Calculations on Al4TiO8 in C2/m with HSEsol yield a calculated band gap of 4.29 eV.
With N12-SX, we obtain for magnesium germanium nitride (MgGeN2) in R3m, No. 160 (under biaxial strain of +3% in the (10-10) plane) a calculated band gap of 1.39 eV. As measured, MgGeN2 (Pna21) has a band gap of 4.28 eV (film, optical transmittance).